AgCuSnSe3 (Cm) / PBE+D3 / computed band gap: 0.00 eV
ordered GeS0.25Se0.75 (Pm), -0.8% biaxial strain in the (001) plane / rev-vdW-DF2 / computed band gap: 0.63 eV; vs experiment: GeS0.25Se0.75 (alloy, Pnma): band gap 1.27 eV (nanostructure, diffuse reflectance)